First-principles data

SevenNet-0 (machine-learned potential) predicts that ScInN2 [P4/mmm] (+3% uniaxial strain along [001]) (remark: without LO-TO splitting) has a highest Γ-point phonon frequency of 431 1/cm.

r2SCAN gives ordered Mg₀.₅Zn₀.₅O [R3m] (+2.4% biaxial strain in (0001), no Poisson relaxation) (remark: without LO-TO splitting) a highest Γ-point phonon frequency of 527 1/cm.

r²SCAN+D4 gives hydrophilite (CaCl₂) (remark: without LO-TO splitting) a highest Γ-point phonon frequency of 254 1/cm.

PBEsol predicts that ordered CdS₀.₅Se₀.₅ [P4̄m2] ((001) in-plane biaxial strain of +4.5%) (remark: without LO-TO splitting) has a highest Γ-point phonon frequency of 248 1/cm.

revPBE+D3(BJ) predicts that cinnabar (HgS) (remark: without LO-TO splitting) has a highest Γ-point phonon frequency of 312 1/cm. Measurements on it find a highest zone-centre phonon of 342 cm⁻¹ (Raman and infrared spectroscopy).

LDA gives B1 GaN (remark: without LO-TO splitting) a highest Γ-point phonon frequency of 260 1/cm. Measurements on GaN (F-43m) find a highest zone-centre phonon of 552 cm⁻¹.

MACE-MPA-0 (machine-learned potential) predicts that Pb₂ZrSnO₆ (lead zirconium tin oxide) [P4mm] (remark: without LO-TO splitting) has a highest Γ-point phonon frequency of 695 1/cm.

SevenNet-l3i5 (machine-learned potential) gives AuFeMn₂O₆ (gold iron manganese oxide) [R3] (remark: without LO-TO splitting) a highest Γ-point phonon frequency of 491 1/cm.

PBE predicts that TlBiTe₂ (thallium bismuth telluride) [R3̄m] (remark: without LO-TO splitting) has a highest Γ-point phonon frequency of 105 1/cm.

PET-OMat-S (machine-learned potential) predicts that LiZr₂S₄ (lithium zirconium sulfide) [C2/m] (remark: without LO-TO splitting) has a highest Γ-point phonon frequency of 356 1/cm.

optB88-vdW predicts that ordered AlSe₀.₅S₀.₅ [R3m] (remark: without LO-TO splitting) has a highest Γ-point phonon frequency of 470 1/cm.

PBEsol predicts that GaBP₂ [R3m] (-1% uniaxial strain parallel to [0001]) (remark: without LO-TO splitting) has a highest Γ-point phonon frequency of 734 1/cm.

MACE-MPA-0 (machine-learned potential) predicts that KLaTi₂O₆ (potassium lanthanum titanium oxide) [Amm2] (remark: without LO-TO splitting) has a highest Γ-point phonon frequency of 740 1/cm.

PBE gives GaNbC₂ (gallium niobium carbide) [P6₃mc] (remark: without LO-TO splitting) a highest Γ-point phonon frequency of 806 1/cm.

MACE-MPA-0 (machine-learned potential) gives ordered Hf₀.₇₅Ti₀.₂₅Si [Cmmm] (remark: without LO-TO splitting) a highest Γ-point phonon frequency of 349 1/cm.

PBE+D3(BJ) predicts that Ta₃SeI₇ [P6₃mc] (at p = 2 GPa) (remark: without LO-TO splitting) has a highest Γ-point phonon frequency of 279 1/cm.

PET-OMat-S (machine-learned potential) gives ordered Co₃Sn₀.₅Ge₀.₅C [P4/mmm] (remark: without LO-TO splitting) a highest Γ-point phonon frequency of 684 1/cm.

PBE+D3(BJ) predicts that Ge₂CO₂ [I4̄m2] ((001) in-plane biaxial strain of +0.5%) (remark: without LO-TO splitting) has a highest Γ-point phonon frequency of 767 1/cm.

PBE predicts that GaSbO₄ [P3₁21] (remark: without LO-TO splitting) has a highest Γ-point phonon frequency of 824 1/cm.

PET-OMat-S (machine-learned potential) gives InAl2N2As [P3m1] (remark: without LO-TO splitting) a highest Γ-point phonon frequency of 691 1/cm.

PET-OMat-S (machine-learned potential) gives HfNbW₂Si₄ (hafnium niobium tungsten silicide) [Pmm2] (remark: without LO-TO splitting) a highest Γ-point phonon frequency of 409 1/cm.

PET-OMAD-S (machine-learned potential) gives NaNbS₂ (sodium niobium sulfide) [P6₃/mmc] ((101̄0) in-plane biaxial strain of -1.5%) (remark: without LO-TO splitting) a highest Γ-point phonon frequency of 405 1/cm.

MACE-MPA-0 (machine-learned potential) gives PbZn₂Se₃ (lead zinc selenide) [Immm] (remark: without LO-TO splitting) a highest Γ-point phonon frequency of 149 1/cm.

SevenNet-l3i5 (machine-learned potential) predicts that ScBiMn₂O₆ (scandium bismuth manganese oxide) [R3] (remark: without LO-TO splitting) has a highest Γ-point phonon frequency of 502 1/cm.

SevenNet-l3i5 (machine-learned potential) gives SnGeSiO₆ [P2] (remark: without LO-TO splitting) a highest Γ-point phonon frequency of 1060 1/cm.

r2SCAN predicts that antifluorite Mg₂Sn (at p = 2 GPa) (remark: without LO-TO splitting) has a highest Γ-point phonon frequency of 237 1/cm. In the lab, Mg2Sn (antifluorite, Fm-3m) at ambient pressure shows a highest zone-centre phonon of 221 cm⁻¹ (ceramic, 300 K, Raman spectroscopy).

PET-MAD-S 1.6 (machine-learned potential) predicts that WGe2 [I4/mmm] (at 3 GPa) (remark: without LO-TO splitting) has a highest Γ-point phonon frequency of 272 1/cm.

PBE+D3(BJ) predicts that GaSbSe₂Te [R3m] (remark: without LO-TO splitting) has a highest Γ-point phonon frequency of 205 1/cm.

SevenNet-l3i5 (machine-learned potential) predicts that Fe₃Sb (iron antimonide) [Pm3̄m] (remark: without LO-TO splitting) has a highest Γ-point phonon frequency of 227 1/cm.

MACE-MPA-0 (machine-learned potential) gives Ta2Ru2RhCo3 [C2/m] (remark: without LO-TO splitting) a highest Γ-point phonon frequency of 245 1/cm.

r2SCAN predicts that Cd₃S₂Se [P3m1] (remark: without LO-TO splitting) has a highest Γ-point phonon frequency of 291 1/cm.

LDA predicts that Sb₂Se₂Te [R3m] ((0001) in-plane biaxial strain of +3%) (remark: without LO-TO splitting) has a highest Γ-point phonon frequency of 182 1/cm.